DFT results

r2SCAN predicts that a 2D sheet of zirconium ditelluride (ZrTe₂) has a density of states within about 0.2 eV of the Fermi energy of 0.235 states/eV per atom and an average in-plane Young's modulus of the sheet of 47.14 N/m. r2SCAN+D3(BJ) gives CuS₂C₂O₆F₆ (space group P1̄, #2) (-1.5% [010] uniaxial strain) a mean atomic volume of 12.1 Å³ per atom. Experimentally, unstrained CuS2C2O6F6 (P-1) has a volume of 13.02 Å³/atom (diffraction).